Simulation summary

Crystal  Space group  System  Theory  Remark  Result  experimental value
D023 ZrAl$_{3}$  I4/mmm  -  LDA  -  density of electronic states g(E) within roughly 0.4 eV on either side of the Fermi level 0.271 states/eV per atom  -
Bi$_{2}$Te$_{3}$  -  freestanding sheet  PBEsol  -  a 4.337 angstrom; thickness between the outermost atoms 7.505 angstrom  -
monoclinic ZrO2  P21/c  neutral Li interstitial, 24-atom cell  r²SCAN  -  calculated width of the largest electronic gap close to E$_{F}$ 4.040 eV; calculated energy of the lowest unoccupied state relative to the highest occupied state 0.000 eV  undoped ZrO2 (P21/c): band gap 5.5 eV
ScAlN$_{2}$  C2  -  PET-OMat-S+D3(BJ) (machine-learned potential)  -  volume 9.8 Å³ per atom  -
Hf3Ge2SiN8  C2/m  -  PBEsol  -  volume 11.3 Å³ per atom  -
Ga3AlN2P2  Cm  -  LDA  -  calculated min. direct gap 0.369 eV  -
Si$_{5}$Ge$_{7}$N$_{16}$  P1  neutral N vacancy (site 15 of 16), simulation box of 28 atoms  PBE  doubtful  total spin moment m$_{s}$ of the cell 0.332 μ_B; highest spin moment of any atom 0.085 μ_B  -
PdAu  -  (11$\bar{2}$0) slab, ~8 Å thick, outermost Au replaced by Ag  LDA  -  vacuum work function 5.03 eV  -
anatase IrO$_{2}$(110) surface  I4$_{1}$/amd  t$_{film}$ = 5.5 Å  PBEsol  -  surface energy 1.68 J m-2  -
W$_{4}$Se$_{5}$S$_{3}$  Cm  Bi-for-S substitution (site 1 of 3), 1 in every 6 substituted  r2SCAN+D3(BJ)-ATM  doubtful: the moment doesn't fit the electron count, so bands are partly filled on this k-mesh  total spin moment m$_{s}$ of the cell 0.884 μ_B; highest spin moment of any atom 0.110 μ_B  -
alpha-PtO$_{2}$  P6$_{3}$mc  freestanding sheet, 1L nanosheet  PBE+D3(BJ)  -  average nearest-neighbor distance ⟨d$_{NN}$⟩ 2.047 angstrom; thickness between the outermost atoms 1.904 angstrom; a 3.139 angstrom  -
GaAlSb$_{2}$  P$\bar{4}$m2  S-for-Sb substitution, 1 in every 16 substituted  PBE  -  a 4.387 angstrom; c-axis lattice parameter 6.206 angstrom; ⟨d⟩ from the doped site to its 4 NNs 2.560 angstrom; relative variation of the volume per atom -0.892 %  -
TiTaSi$_{4}$  P2$_{1}$/m  -  LDA  -  density of electronic states g(E) within roughly 0.4 eV on either side of the Fermi level 0.426 states/eV per atom  -
MgZnO$_{2}$  R$\bar{3}$m  neutral Mg vacancy, simulation box of 28 atoms  vdW-DF-cx  doubtful: the moment doesn't fit the electron count, so bands are partly filled on this k-mesh  total spin moment m$_{s}$ of the cell 1.836 μ_B; highest spin moment of any atom 0.160 μ_B  -
Bi3SbTe6  -  sheet  PBE  -  CBM depth below vacuum 4.48 eV  -
MnNbAs$_{2}$(11$\bar{2}$0) surface  P$\bar{3}$m1  t$_{film}$ = 5.1 Å  MACE-MPA-0 (machine-learned potential)  -  surface energy 1.29 J m-2  -